First-principles data

In the lab, BaHI (P4/nmm) shows a volume of 30.56 Å³/atom (diffraction). At the PET-OMAD-S (machine-learned potential) level, BaHI (space group No. 129) shows a volume of 27.6 Å³/atom.
According to PBEsol, Sn2GeSi (space group P-4m2) (+1% uniaxial strain along [001]) has a volume of 27.8 Å³/atom.
At the LDA level, antiperovskite Sr3NSb (space group No. 221) (+2.4% (111) biaxial strain) shows a volume of 27.2 Å³/atom.
As measured, FeSe2 (Pnnm) has a volume of 16.61 Å³/atom (diffraction). At the PET-OMAD-S (machine-learned potential) level, pyrite-type FeSe2 shows a volume of 15.3 Å³/atom.